Li2ThN2 (P-3m1, trigonal)
functional: r²SCAN
mean atomic volume: 13 Å^3/atom
experiment: Li2ThN2 (P-3): volume 13.11 Å³/atom (diffraction)

ScAlCS (P63mc, hexagonal)
functional: r²SCAN+rVV10
mean atomic volume: 15 Å^3/atom

BaCa3Hf2O7(O2) (Pmc21, orthorhombic)
functional: r²SCAN
mean atomic volume: 14 Å^3/atom

Na3TlI4 (I4/mmm, tetragonal)
functional: r²SCAN+rVV10
mean atomic volume: 36 Å^3/atom

K3AlH6 (P21/c)
functional: r²SCAN
mean atomic volume: 15 Å^3/atom

NdNi2Si2 (I4/mmm)
functional: r²SCAN
mean atomic volume: 16 Å^3/atom
experiment: volume 15.47 Å³/atom (diffraction)

K2TiTeO6 (R3, rhombohedral)
functional: r²SCAN
mean atomic volume: 15 Å^3/atom

Ni3OsIr2Pt2 (Pmm2)
functional: r²SCAN
mean atomic volume: 13 Å^3/atom